Computed values

[MACE-MPA-0+D3(BJ) (machine-learned potential)] Bi2O2Se (No. 139), +4.5% uniaxial strain along [001], other dimensions held (remark: without LO-TO splitting): ω_max(Γ) = 426 cm-1
[LDA] AgIn (P-6m2): mean atomic volume = 19 Å3/atom
[PBEsol] Ni3Sn2Sb2 (No. 8), -0.8% biaxial strain in the (001) plane: maximum first-shell bond length around nickel = 2.826 angstrom, perpendicular strain ε_⊥ along the (001) normal = 0.776 %
[r2SCAN] Co2Zn2In2O7 (No. 194): magnetization M = 0.0 μB/atom
[PBE] TaHfC2 (No. 187): mean atomic volume = 12 Å3/atom
[PBEsol] ScCu2GaO4 (No. 164), -0.8% uniaxial strain along [0001]: mean lateral strain ε_lat = 0.302 %
[WC] fcc Cu, -3% biaxial strain in the (110) plane: density of states N(E) averaged over approximately E_F ± 0.2 eV = 0.299 states/eV per atom, mean magnitude of the group velocity on the Fermi surface = 10.95 10⁵ m/s
[PET-MAD-S 1.6 (machine-learned potential)] TaHfW2N4 (No. 8): mean atomic volume = 11 Å3/atom
[LDA] MoAg (No. 123), -1.2% biaxial strain in the (001) plane (remark: doubtful): E(ε) − E(0) = 5.942 meV atom⁻¹
[HSE06@PBE] SrAl2ZrO6 (Imm2), -0.8% biaxial strain in the (001) plane: calculated band gap = 5.5 eV
[revPBE] Ga6P5As (P-4m2), +1% uniaxial strain along [100]: hole effective mass (harmonic mean over directions) = 0.203 mₑ
[PBEsol] TiO2 (P6222) (remark: doubtful): hole effective mass (harmonic mean over directions) = 1.656 mₑ; vs lab value: TiO2 (anatase, I41/amd): hole mass 0.8 m_e
[PET-OMat-S (machine-learned potential)] Li6BSi2 (No. 189): C44 = 5.83 GPa, ν_VRH = 0.287
[PBE] ScIn2GaO6 (No. 146), -1% uniaxial strain along [1-100]: calculated direct band gap = 2.634 eV
[PET-OMAD-S (machine-learned potential)] α-GeTe: G_H = 27.52 GPa, VRH Young's modulus = 67.17 GPa, C11 = 88.26 GPa, C12 = 20.10 GPa, C13 = 27.52 GPa, C33 = 46.53 GPa; vs lab value: shear modulus 20 GPa (resonant ultrasound spectroscopy at room temperature), Young's modulus 58.5 GPa (rhombohedral, ceramic, 300 K, derived from ultrasonic sound velocities)
[MACE-MPA-0 (machine-learned potential)] PbCaSn2O6 (No. 123): mean atomic volume = 14 Å3/atom